{"compound": "Zn3SiGe2C3S3", "space_group": "P31m", "system": "P31m chemical order, 33% hetero-pairs", "method": "DFT-PBEsol", "enthalpy of formation [eV atom⁻¹]": -0.05}
{"compound": "kesterite Cu2CdGeSe4", "space_group": "I-4", "method": "DFT-r2SCAN", "enthalpy of formation [eV atom⁻¹]": -0.41}
{"compound": "HfTiSiGe", "space_group": "P21/m", "system": "biaxially strained by +2.4% in the (001) plane, cell otherwise fixed", "method": "DFT-r2SCAN", "average nearest-neighbor distance ⟨d_NN⟩ [Å]": 2.616, "shortest Si–neighbor distance in the first coordination shell [Å]": 2.452, "maximum distance from Si to its first-shell neighbors [Å]": 2.871}
{"compound": "TaSiSe2", "space_group": "P63/mmc", "method": "SevenNet-l3i5 (machine-learned potential)", "isotropic shear modulus μ (Hill approximation) [GPa]": 24.45, "isotropic Young's modulus in the Voigt–Reuss–Hill (VRH) scheme [GPa]": 64.23, "C11 [GPa]": 102.5, "C12 [GPa]": 61.31, "C13 [GPa]": -2.38, "C33 [GPa]": 200.0}
{"compound": "Rb4AgI5", "space_group": "Immm", "method": "DFT-PBEsol", "lowest zone-center optical phonon frequency (negative if imaginary) [cm^-1]": -60.46}
{"compound": "CaSiF6", "space_group": "R-3", "system": "-2% uniaxial deformation along [0001]", "method": "DFT-HSE06", "calculated smallest direct gap [eV]": 9.823, "median optical excitation energy [eV]": 20.05}
{"compound": "O2IF", "space_group": "Cc", "method": "rev-vdW-DF2", "remark": "doubtful: it relaxed to a cell whose proportions differ from the given one's by over 8%", "conduction-band effective mass [m₀]": 0.87}
{"compound": "InAl2C", "space_group": "P63/mmc", "system": "under 4 GPa", "method": "r²SCAN+rVV10", "mean density of states in a window of roughly ±0.2 eV centred on E_F [states/eV per atom]": 0.118}
{"compound": "Rb3NbCO8", "space_group": "Cm", "method": "DFT-HSE06", "average Nb-site bond length (first coordination sphere) [Å]": 1.755}
{"compound": "Zn2Hg2Se3S", "space_group": "Pm", "method": "DFT-PBEsol", "lowest zone-center optical phonon frequency (negative if imaginary) [cm^-1]": 24.63, "photon energy at which the absorption coefficient reaches 10 μm⁻¹ [eV]": 1.772, "reflectance (589 nm) [%]": 30.52, "589 nm refractive index": 3.292, "k (589 nm)": 0.729, "193 nm refractive index": 2.061}
{"compound": "CuVF6", "space_group": "R-3", "method": "GAM", "calculated band gap [eV]": 0.37}
{"compound": "Ba2Fe2O7", "space_group": "Fd-3m", "method": "DFT-r2SCAN", "remark": "doubtful: the cells may be in different spin or electronic states, so their differences needn't come from the stated change", "magnetic moment per atom [Bohr magnetons per atom]": 0.60}
{"compound": "Ba2La2Cu2Se3S3", "space_group": "Pm", "system": "(001)-plane biaxial strain: +1.5%", "method": "DFT-HSE06", "maximum distance from Cu to its first-shell neighbors [Å]": 2.887, "ε_zz (z normal to the (001) plane) [%]": -0.982}
{"compound": "RuI3", "space_group": "P63/mcm", "system": "+4.5% shear strain between [0001] and [1-100]", "method": "vdW-DF3-opt2", "calculated band gap [eV]": 0.00}
{"compound": "Fr2AsOF5", "space_group": "I4mm", "method": "DFT-PBEsol", "remark": "doubtful: the cell isn't fully relaxed", "calculated smallest direct gap [eV]": 3.156}
{"compound": "Ag7Zr6F31", "space_group": "R-3", "method": "evGW0@r²SCAN", "calculated band gap [eV]": 6.30}
{"compound": "V2GaO6", "space_group": "C2/m", "method": "SevenNet-l3i5 (machine-learned potential)", "bulk modulus K [GPa]": 122}
{"compound": "C13H10N4O5", "space_group": "C2", "system": "under 2 GPa", "method": "HSE06+D3(BJ)", "conduction-band effective mass [m₀]": 2.58}
{"compound": "Nb6CoRh", "space_group": "Pm-3", "method": "DFT-r2SCAN", "lattice constant a [Å]": 5.103, "density [g/cm^3]": 8.990, "average nearest-neighbor distance ⟨d_NN⟩ [Å]": 2.614}
{"compound": "CeRuSbO", "space_group": "P4/nmm", "method": "rev-vdW-DF2", "magnetic moment per atom [Bohr magnetons per atom]": 0.19}
{"compound": "CuInSe2", "space_group": "R-3m", "system": "(0001)-plane biaxial strain: -1.5%", "method": "DFT-r2SCAN", "mean atomic volume [A^3/atom]": 19.9, "observed": "unstrained CuInSe2 (I-42d): volume 24.29 Å³/atom (diffraction)"}
{"compound": "Nb2Cu3Ti", "space_group": "P63/mmc", "method": "MACE-MPA-0 (machine-learned potential)", "enthalpy of formation [eV atom⁻¹]": 0.03}
{"compound": "IrPt5", "space_group": "C2/m", "system": "under 12 GPa", "method": "DFT-HSE06", "mean atomic volume [A^3/atom]": 14.4}
{"compound": "LiAlSe2", "space_group": "Aem2", "method": "DFT-PBEsol", "remark": "doubtful", "directional harmonic mean hole mass ⟨1/m_h*⟩⁻¹ [m₀]": 1.024}